NiCu3Al (I4mm)
functional: SevenNet-l3i5 (machine-learned potential)
ΔEf: -0.09 eV/atom

VPtSe3Te (Cm), +1% biaxial strain in the (100) plane
functional: r2SCAN+D3(BJ)
largest single-site spin moment (m_max): 1.379 μ_B
strain energy: 1.868 meV per atom
direction-averaged in-plane stress σip (positive for tension): 1.313 GPa

lithium hafnium cobalt germanide LiHfCoGe (F-43m), lattice fixed to that of LiHfIrGe
functional: HSE06
largest single-site spin moment (m_max): 0.000 μ_B
Poisson's ratio (Voigt–Reuss–Hill average): 0.216
speed of sound (longitudinal, polycrystalline): 4.280 km/s
S-wave velocity of the polycrystalline material: 2.577 km/s
Debye temperature from elastic constants: 344.9 K

Fe₅Co intermetallic (P2/m)
functional: SevenNet-0 (machine-learned potential)
ΔEf: -0.05 eV/atom

Ru₂Pt intermetallic (P-3m1), under an applied pressure of 20 GPa
functional: LDA
density of electronic states g(E) within roughly 0.2 eV on either side of the Fermi level: 1.372 states/eV per atom
spin polarisation in the vicinity of the Fermi level: -0.99 %
largest single-site spin moment (m_max): 0.984 μ_B

strontium titanium lead oxide Sr₂TiPbO₆ (R-3)
functional: LDA
conduction-band effective mass: 0.50 mₑ

ScAgCuAl intermetallic (F-43m)
functional: RPA@r2SCAN
ΔEf: -0.32 eV/atom

iron silicide Fe₁₁Si₅ (Pm-3m)
functional: MS-PBEl
magnetization M: 0.75 μB/atom

Ti₂Co₄AlIr intermetallic (P4/mmm)
functional: MACE-MPA-0 (machine-learned potential)
mean atomic volume: 12.5 Å³ per atom

Ta₈Ru₃Zn intermetallic (P4/mmm), under an applied pressure of 12 GPa
functional: r2SCAN+SOC
density of electronic states g(E) within roughly 0.4 eV on either side of the Fermi level: 0.676 states/eV per atom

AgAu₇CuSn₂ intermetallic (Cm), under uniaxial strain of -0.75% in the [100] direction
functional: HSE06
density of electronic states g(E) within roughly 0.4 eV on either side of the Fermi level: 0.268 states/eV per atom
strain energy: 0.066 meV per atom
uniaxial stress (+ tensile, − compressive): -0.181 GPa

MnRh₂Pb₄ intermetallic (P4/mmm)
functional: r2SCAN
remark: not the ground state
density of electronic states g(E) within roughly 0.4 eV on either side of the Fermi level: 0.599 states/eV per atom
largest single-site spin moment (m_max): 4.283 μ_B

Sr8Ir4CoPd3 (R3m)
functional: r2SCAN
density of electronic states g(E) within roughly 0.4 eV on either side of the Fermi level: 0.600 states/eV per atom
spin polarisation in the vicinity of the Fermi level: -9.91 %
largest single-site spin moment (m_max): 1.840 μ_B

Ca3SnSe4 (P4/mmm)
functional: PBEsol
ΔEf: -1.63 eV/atom

Hf₄MnPd₃ intermetallic (P4/mmm)
functional: BEEF-vdW
ΔEf: -0.52 eV/atom

Si5GeC4 (Imm2), -2% uniaxial strain along [100]
functional: r2SCAN
length of lattice vector a: 3.095 Å
lattice parameter b: 16.52 Å
lattice parameter c: 4.608 Å
density: 3.680 g/cm^3
mean nearest-neighbour distance: 1.940 Å
minimum first-shell coordination distance d_min of C: 1.887 Å

Nb₂MoAu₂ intermetallic (I4/mmm)
functional: optB88-vdW
density of electronic states g(E) within roughly 0.2 eV on either side of the Fermi level: 0.552 states/eV per atom

La₄PTe₂O (P2/m)
functional: PBEsol
wavenumber of the lowest-lying optical phonon at the Brillouin zone centre (negative if imaginary): 64.10 1/cm

SrEuAg₂Cu₂Ge₄ (C222)
functional: HSE06
remark: doubtful: it includes the strain energy of another functional's geometry
ΔEf: -0.33 eV/atom

LaGeNO2 (Pmma)
functional: r2SCAN
density: 7.451 g/cm^3
mean nearest-neighbour distance: 2.054 Å
length of lattice vector a: 5.486 Å
lattice parameter b: 3.815 Å
lattice parameter c: 5.486 Å
⟨dNN⟩ (Ge site, 6-fold coordination): 1.935 Å

Na3SiH7 (P4/mbm)
functional: PET-MAD-S 1.6 (machine-learned potential)
remark: without LO-TO splitting
highest optical phonon frequency at Γ: 1910 1/cm

MgZnO2 (P3m1), +3% uniaxial strain along [11-20]
functional: r2SCAN
conduction-band effective mass: 0.28 mₑ

ikunolite (Bi₄S₃) (R-3m)
functional: LAK
remark: doubtful: it relaxed to a cell whose proportions differ from the given one's by over 8%
mean atomic volume: 31.9 Å³ per atom
experimental value: volume 27.83 Å³/atom (diffraction)

InGaB₄As₆ (Cm), under uniaxial strain of -3% in the [001] direction
functional: r2SCAN
strain energy: 10.14 meV per atom
uniaxial stress (+ tensile, − compressive): -6.344 GPa

LiAs3O8 (C2/m), -3% biaxial strain in the (001) plane
functional: PBEsol
conduction-band effective mass: 0.53 mₑ

indium gallium aluminum arsenide InGa₄AlAs₆ (Pmm2), lattice fixed to that of InGa₄AlP₆
functional: HSE06
E_onset (α = 10 μm⁻¹): 3.111 eV
589 nm reflectivity: 27.81 %
index of refraction at 589 nm: 3.231
imaginary refractive index (589 nm): 0.004
index of refraction at 193 nm: 1.946
imaginary refractive index (193 nm): 2.943

V₂Se₃SH₂ (Cm)
functional: LDA
remark: doubtful: it includes the strain energy of another functional's geometry
energy per atom referenced to the Pm atomic arrangement: -1.529 meV per atom

ScTa₄Fe₅ intermetallic (P4/mmm)
functional: MACE-MPA-0 (machine-learned potential)
wavenumber of the lowest-lying optical phonon at the Brillouin zone centre (negative if imaginary): 47.41 1/cm

skippenite (Bi₂Se₂Te), (11-20) biaxial strain, ε∥ = +4.5%, ε⊥ = 0
functional: rev-vdW-DF2
directionally averaged hole effective mass (harmonic mean): 0.607 mₑ
strain energy: 24.39 meV per atom
direction-averaged in-plane stress σip (positive for tension): 2.375 GPa

Ga₅AlAs₄Sb₂ (P3m1), (0001) biaxial strain, ε = +1.2%
functional: N12
strain energy: 2.770 meV per atom
direction-averaged in-plane stress σip (positive for tension): 1.636 GPa

CdGa₄As₄Se (R3m)
functional: PBEsol
remark: doubtful: the gap is so narrow that the bands may be inverted
directionally averaged hole effective mass (harmonic mean): 0.052 mₑ

SbCl5 (P21/c), at 3 GPa
functional: r2SCAN+D4
calculated band-gap energy: 2.04 eV